HSE06+D3(BJ) predicts that hafnium zirconate (space group P-4m2, tetragonal) (+0.8% biaxial strain in the (001) plane) has a calculated smallest direct gap of 5.961 eV.
PW91 gives KO6ScSn2 (space group Amm2, orthorhombic) a calculated smallest direct gap of 1.883 eV.
GGA-PBEsol predicts that CdZn3SO3 (space group Pm) has a calculated smallest direct gap of 0.196 eV.
GLLB-SC predicts that GaInO6Y2 (space group P-6m2, hexagonal) (at 4 GPa) has a calculated smallest direct gap of 5.183 eV.
PBE0@PBE gives MoS3TeW (space group P3m1, trigonal) (+3% biaxial strain in the (0001) plane, other dimensions held) (remark: doubtful: the step to a band edge, which was taken from another method's bands, may not hold here) a calculated smallest direct gap of 2.009 eV.
GGA-PBE gives AgBr2Na (space group R-3m, rhombohedral) a calculated smallest direct gap of 2.261 eV.
HSE06@PBE predicts that Sn2Ge4Se3Te3 (space group Cm) has a calculated smallest direct gap of 0.442 eV.
GGA-PBEsol gives O6WYbZr (space group P4mm, tetragonal) (remark: 4f levels left out) a calculated smallest direct gap of 0.604 eV.
DFT-LDA gives CsF2Na (space group R-3m, rhombohedral) a calculated smallest direct gap of 5.679 eV.
PBEsol+D3(BJ) gives dicopper sulfide (space group R-3m, rhombohedral) a calculated smallest direct gap of 0.389 eV. Experiment gives Cu2S (monoclinic low chalcocite, P21/c) a smallest direct gap of 1.47 eV (nanostructure, film, UV-visible reflectance).
GW (G₀W₀@PBE) predicts that Tl3AsSe3 (space group R3m) has a calculated smallest direct gap of 1.228 eV. As measured, it has a band gap of 1.3 eV.
PBE0@PBE predicts that NbO8TaY2 (space group C222, orthorhombic) (+2.4% uniaxial strain along [001]) has a calculated smallest direct gap of 4.637 eV.
HSE06@PBE gives spinel magnesium gallium oxide (space group Fd-3m, cubic) (at 1.5 GPa) a calculated smallest direct gap of 5.081 eV.
GW (G₀W₀@PBE) predicts that C2SiTi (space group P3m1, trigonal) has a calculated smallest direct gap of 1.405 eV.
PBE0 gives low quartz (silicon(IV) oxide) a calculated smallest direct gap of 8.751 eV. Experiment gives SiO2 (P42/mnm) an optical gap of 8.75 eV (single crystal, 290 K, optical absorption threshold).
GGA-PBE gives rutile germanium(IV) oxide (space group P42/mnm, tetragonal) a calculated smallest direct gap of 1.563 eV. As measured, it has a band gap of 4.68 eV (rutile, 10 K, optical absorption).
HSEsol gives Sr3HfTi2O9 (space group P4/mmm) (at 7.5 GPa) a calculated smallest direct gap of 3.613 eV.
GLLB-SC gives Cd2HgMgSe4 (space group Pmm2, orthorhombic) (+3% uniaxial strain along [010]) a calculated smallest direct gap of 1.266 eV.
PBE0 predicts that BeSc2P2S (space group P-6m2) (at 6 GPa) has a calculated smallest direct gap of 2.410 eV.
GW (G₀W₀@PBEsol) gives CoSiV (space group F-43m, cubic) (-1% biaxial strain in the (001) plane) a calculated smallest direct gap of 1.710 eV.
HSE06@PBE predicts that AsCl6K2Na (space group Fm-3m, cubic) (at 4 GPa) has a calculated smallest direct gap of 4.271 eV.
HSE06@PBE gives Zn3SSe2 (space group Cmc21) a calculated smallest direct gap of 2.662 eV.
DFT-LDA predicts that IrLi2O6Re (space group R-3, rhombohedral) (remark: doubtful: the gap is so narrow that the bands may be crossed or inverted) has a calculated smallest direct gap of 0.455 eV.
HSE06@PBE predicts that CdO8W2Zn (space group P2, monoclinic) has a calculated smallest direct gap of 4.736 eV.
DFT-LDA gives AlGa2InO8Zn2 (space group Pm, monoclinic) (-1.5% uniaxial strain along [100]) a calculated smallest direct gap of 1.428 eV.
HSE06@PBE predicts that monoclinic lanthanum orthoniobate (+3% biaxial strain in the (001) plane) has a calculated smallest direct gap of 6.048 eV. In experiments on unstrained LaNbO4 (monoclinic fergusonite, C2/c), the band gap is 4.35 eV (powder, UV-vis diffuse reflectance).
PW91 gives Mg3O8Zn5 (space group P3m1, trigonal) (+3% shear strain between [11-20] and [0001]) a calculated smallest direct gap of 1.380 eV.
HSE06@PBE gives InNbO6Sr2 (space group Fm-3m, cubic) (at 4.5 GPa) a calculated smallest direct gap of 5.727 eV.
HSE06@PBE gives Al3As3GaSb (space group Cm, monoclinic) (+3% shear strain between [001] and [010]) a calculated smallest direct gap of 1.675 eV.
GGA-PBE predicts that CsGaS2-mC16 (space group C2/c, monoclinic) (+1% uniaxial strain along [010], other dimensions held) has a calculated smallest direct gap of 2.985 eV.
HSE06@PBE gives MgPbS2 (space group R3m, rhombohedral) a calculated smallest direct gap of 2.384 eV.
GGA-PBEsol predicts that Swarts reagent (space group Fm-3m, cubic) has a calculated smallest direct gap of 3.500 eV.